formula & symmetry & case & method & K0 [GPa] & experiment \\
\hline
In2AlP2As & I-4m2 & - & LDA & 74 & - \\
ZrNiGe half-Heusler & - & - & GGA-PBEsol & 152 & - \\
TaSiC₂ & #160 & - & PET-OMat-S (machine-learned potential) & 193 & - \\
TiPdGe & F-43m & - & LDA & 162 & - \\
HfCu₂In intermetallic & #225 & - & GGA-PBEsol & 139 & - \\
rock-salt zirconium(IV) carbide & - & at 4 GPa & GGA-PBEsol & 252 & ZrC (Fm-3m) at ambient pressure: bulk modulus 223.1 GPa \\
ordered In₀.₂₅Ga₀.₅Al₀.₂₅P & #111 & - & GGA-PBEsol & 80 & - \\
Mg₅Cd intermetallic & #189 & - & PET-OMAD-S (machine-learned potential) & 39 & - \\
zirconium tantalum hafnium nitride Zr₂TaHfN₄ & #187 & - & MACE-MPA-0 (machine-learned potential) & 277 & - \\
ordered Sn₀.₂₅Si₀.₇₅C & #215 & - & PET-OMAD-S (machine-learned potential) & 191 & - \\
CoOs₃Al₄ intermetallic & #229 & - & LDA & 248 & - \\
Hf2CuAl & Fm-3m & - & PET-MAD-S 1.6 (machine-learned potential) & 118 & - \\
VGeSi & #129 & - & GGA-PBEsol & 163 & - \\
hcp elemental ruthenium & - & at 4.5 GPa & LDA & 394 & Ru (P63/mmc) at ambient pressure: bulk modulus 316 GPa \\
rock-salt MgS & Fm-3m & +1% uniaxial strain along [001] & GGA-PBEsol & 76 & MgS (Fm-3m): bulk modulus 78.9 GPa (powder, high-pressure equation of state) \\
4H-gold & #194 & - & PET-OMAD-S (machine-learned potential) & 162 & Au (Fm-3m): bulk modulus 165 GPa \\
w-BN & P63mc & - & GGA-PBEsol & 386 & bulk modulus 400 GPa (wurtzite, 300 K) \\
HgPb3F8 & Pm-3m & - & PET-OMAD-S (machine-learned potential) & 80 & - \\
ordered Ga₀.₅Al₀.₅P & #115 & - & GGA-PBEsol & 86 & - \\
K2HCl & P4/mmm & - & GGA-PBEsol & 18 & - \\
fcc palladium & - & - & r²SCAN & 185 & bulk modulus 180.8 GPa (fcc) \\
ScTi₃Ru₄ intermetallic & #229 & - & PET-OMAD-S (machine-learned potential) & 190 & - \\
TaZr₂C₂N & #156 & - & PET-OMAD-S (machine-learned potential) & 244 & - \\
Rb₄ClF₃ & #221 & - & GGA-PBEsol & 23 & - \\
Mo2SbP & P-6m2 & - & PET-MAD-S 1.6 (machine-learned potential) & 168 & - \\
AlB2-type yttrium diboride & - & - & GGA-PBEsol & 173 & - \\
galena (PbS) & Fm-3m & at 3 GPa & PET-OMAD-S (machine-learned potential) & 66 & PbS (Fm-3m) at ambient pressure: bulk modulus 52.9 GPa \\
ordered Ga₀.₅In₀.₅N & #160 & - & GGA-PBEsol & 155 & - \\
sinoite (disilicon dinitride oxide) & - & - & PET-OMAD-S (machine-learned potential) & 127 & - \\
GaAl₂BN₄ & #121 & - & PET-MAD-S 1.6+D3(BJ) (machine-learned potential) & 228 & - \\
NiCuGa intermetallic & #156 & - & PET-OMat-S (machine-learned potential) & 129 & - \\
AlTiCN & #160 & - & MACE-MPA-0 (machine-learned potential) & 222 & - \\